Q: What does SevenNet-0 (machine-learned potential) give for hexagonal cadmium(II) telluride?
A: The volume is 36.4 Å^3/atom.
Experiment gives CdTe (F-43m) a volume of 34.01 Å³/atom (diffraction).

Q: What does EAM (force field) give for Ti3Ni2Al4 (space group C222) (remark: doubtful: it relaxed to a cell whose proportions differ from the given one's by over 8%)?
A: The volume is 16.1 Å^3/atom.